{"compound": "triclinic Al₄GaN₃As₂", "space_group": "P1, #1", "method": "PBE0", "calculated Eg [eV]": 2.57}
{"compound": "(101) tetragonal Cr₂B surface", "space_group": "I4/mcm, #140", "system": "9.8 Å film", "method": "hybrid DFT (HSE06)", "electronic DOS in a window of about ±0.2 eV centered on the Fermi energy [states/eV per atom]": 0.544}
{"compound": "hexagonal Mn₃SnGe₂", "space_group": "P6/mmm, #191", "system": "In-on-Ge substitution, 1 in 12", "method": "DFT-PBEsol", "electronic DOS in a window of about ±0.4 eV centered on the Fermi energy [states/eV per atom]": 0.649, "spin polarization near the Fermi level [%]": -4.62, "net μ_spin per cell [μ_B]": 34.56, "maximum atom-resolved spin moment [μ_B]": 2.064}
{"compound": "tetragonal LiAgAlGaS₄", "space_group": "I4̄, #82", "method": "AK13", "direction-averaged optical dielectric constant": 4.299, "n_avg (long-wavelength limit, mean over directions)": 2.074, "birefringence Δn (ne − no)": 0.000}
{"compound": "rhombohedral In₅AlP₆", "space_group": "R3, #146", "method": "DFT-PBEsol", "volume [A^3/atom]": 24.4}
{"compound": "NbW2MoS8", "space_group": "Pmm2", "system": "neutral S-on-W antisite (site 1 of 2), 24-atom cell", "method": "rev-vdW-DF2", "electronic DOS in a window of about ±0.4 eV centered on the Fermi energy [states/eV per atom]": 0.412}
{"compound": "monoclinic Mn₂CoO₆", "space_group": "C2/m, #12", "system": "nanosheet, 1 layer", "method": "HSEsol", "remark": "not the ground state", "EA [eV]": 6.90}
{"compound": "orthorhombic MgZnSe₂", "space_group": "Pmn2₁, #31", "method": "DFT-PBEsol", "bulk modulus K [GPa]": 55}
{"compound": "Cu2CdSnS4", "space_group": "Pmn21", "system": "Hg substituting for Cd, 1 in 4", "measured": "undoped Cu2CdSnS4 (stannite, I-42m): band gap = 1.29 eV (direct)", "method": "evGW0@r2SCAN", "calculated widest band gap in the vicinity of the Fermi level [eV]": 0.207, "calculated E_gap (HOMO-LUMO) [eV]": 0.207}
{"compound": "(010) monoclinic SrCuInSe₃ surface", "space_group": "P2₁/m, #11", "system": "6.1 Å film", "method": "hybrid DFT (HSE06)", "surface energy per unit area [J m⁻²]": 0.52}
{"compound": "(100) tetragonal BaSrRu₂O₆ surface", "space_group": "I4̄2m, #121", "system": "11.1 Å film", "method": "hybrid DFT (HSE06)", "remark": "doubtful", "ionisation energy [eV]": 4.92}
{"compound": "orthorhombic K₃Ag₅F₈", "space_group": "Amm2, #38", "method": "DFT-PBEsol", "ΔEf [eV/atom]": -1.52}
{"compound": "tetragonal ZnIr₂Se₄", "space_group": "I4₁/amd, #141", "system": "Sb-on-Se substitution, 1 in 16", "method": "DFT (r2SCAN)", "unit-cell edge length a [angstrom]": 7.452, "lattice parameter c [angstrom]": 10.57, "mean dopant–neighbour distance over the 4 closest atoms [angstrom]": 2.591, "atomic volume change ΔΩ/Ω0 [%]": 1.163}
{"compound": "rhombohedral ScAlTe₃", "space_group": "R3̄, #148", "method": "DFT (r2SCAN)", "ΔEf [eV/atom]": -0.89}
{"compound": "orthorhombic Cu₂SiS₃", "space_group": "Cmc2₁, #36", "measured": "Cu2SiS3 (Cc): band gap = 2.56 eV (powder)", "method": "HSEsol", "calculated Eg (direct) [eV]": 2.717}
{"compound": "(0001) hexagonal Fe₃Si surface", "space_group": "P6₃/mmc, #194", "system": "8.1 Å film", "method": "DFT (r2SCAN)", "remark": "doubtful", "μ_orb of the most magnetic element [μ_B]": 0.047}
{"compound": "tetragonal CrNi₅", "space_group": "P4/mmm, #123", "method": "SevenNet-l3i5 (machine-learned potential)", "volume [A^3/atom]": 10.9}
{"compound": "orthorhombic LaBi₂Sb₂", "space_group": "Cmcm, #63", "method": "hybrid DFT (HSE06)", "remark": "doubtful: it includes the strain energy of another functional's geometry", "ΔEf [eV/atom]": -0.50}
{"compound": "(110) tetragonal Rh₅NiAl₄ surface", "space_group": "P4/mmm, #123", "system": "8.4 Å film", "method": "r2SCAN+rVV10", "net magnetic moment μ [μ_B/atom]": 0.20}
{"compound": "(101) tetragonal Co₂Pt₃Cu surface", "space_group": "P4/mmm, #123", "system": "10.4 Å film", "method": "AM05", "E_vac − EF [eV]": 4.65}
{"compound": "tetragonal Mg₅La₄Y", "space_group": "P4/mmm, #123", "method": "r2SCAN+SOC", "remark": "doubtful: it includes the strain energy of another functional's geometry", "ΔEf [eV/atom]": -0.12}
{"compound": "(100) tetragonal LiSr₂RuO₆ surface", "space_group": "I4/m, #87", "system": "8.2 Å film", "method": "DFT-PBEsol", "net magnetic moment μ [μ_B/atom]": 0.09}
{"compound": "Ti2Ni", "space_group": "Cmcm", "measured": "Ti2Ni (Fd-3m): volume = 15.11 Å³/atom (diffraction)", "method": "DFT (r2SCAN)", "volume [A^3/atom]": 14.7}
{"compound": "VMo2C2", "space_group": "R-3m", "method": "DFT-PBEsol", "lowest q = 0 optical phonon frequency ν_opt (minus sign if imaginary) [cm^-1]": 117.4}